{"formula": "(102)-oriented CaGeN2 surface", "sg": "I-42d, #122", "xc": "DFT-r2SCAN", "specific surface energy [J m-2]": 1.6}
{"formula": "beta-indium(II) selenide", "xc": "DFT-HSE06", "calculated minimum vertical gap between the valence and conduction bands [eV]": 1.11, "experiment": "band gap = 1.34 eV (as the energy of the lowest free exciton, at 17 K, by optical absorption, on a single crystal)"}